Nd10OSe14 (I41/acd): calculated and measured properties

### Lattice constant c
| source | value | notes |
|---|---|---|
| rev-vdW-DF2 | 20.68 Å | calculated |
| DFT (PBE) | 20.84 Å | calculated |
| MS2 | 20.62 Å | calculated |
| r2SCAN meta-GGA | 20.8 Å | calculated |
| HSE06 hybrid DFT | 20.75 Å | calculated |
| SCAN | 20.77 Å | calculated |
| optB86b-vdW | 20.67 Å | calculated |
| DFT (PBEsol) | 20.5 Å | calculated |
| r2SCAN0 | 20.76 Å | calculated |
| DFT-LDA | 20.31 Å | calculated |
| vdW-DF3-opt2 | 20.64 Å | calculated |
| BEEF-vdW | 20.95 Å | calculated |
| HSEsol | 20.53 Å | calculated |
| PBE0 | 20.75 Å | calculated |
| lab | 20.629 Å | 293 K, diffraction |

### Lattice constant a
| source | value | notes |
|---|---|---|
| r2SCAN meta-GGA | 15.73 Å | calculated |
| revPBE+D3 | 15.51 Å | calculated |
| r2SCAN+D3 | 15.64 Å | calculated |
| PBE0 | 15.69 Å | calculated |
| r2SCAN0 | 15.69 Å | calculated |
| revTPSS | 15.66 Å | calculated |
| RPBE | 15.93 Å | calculated |
| HSE06 hybrid DFT | 15.68 Å | calculated |
| r2SCAN+D4 | 15.67 Å | calculated |
| DFT (PBE) | 15.76 Å | calculated |
| DFT-LDA | 15.38 Å | calculated |
| LAK | 15.94 Å | calculated |
| optB86b-vdW | 15.64 Å | calculated |
| DFT (PBEsol) | 15.51 Å | calculated |
| lab | 15.598 Å | 293 K, diffraction |

### Volume
| source | value | notes |
|---|---|---|
| DFT-LDA | 24.02 Å³/atom | calculated |
| MS2 | 25.09 Å³/atom | calculated |
| PBE0 | 25.52 Å³/atom | calculated |
| optB86b-vdW | 25.27 Å³/atom | calculated |
| AM05 | 24.77 Å³/atom | calculated |
| DFT (PBE) | 25.87 Å³/atom | calculated |
| HSE06+D3 | 24.27 Å³/atom | calculated |
| vdW-DF2 | 28.1 Å³/atom | calculated |
| r2SCAN meta-GGA | 25.72 Å³/atom | calculated |
| r2SCAN+D3 | 25.29 Å³/atom | calculated |
| DFT (PBEsol) | 24.66 Å³/atom | calculated |
| r2SCANh | 25.65 Å³/atom | calculated |
| r2SCAN0 | 25.55 Å³/atom | calculated |
| HSE06 hybrid DFT | 25.51 Å³/atom | calculated |
| lab | 25.10 Å³/atom | 293 K, diffraction |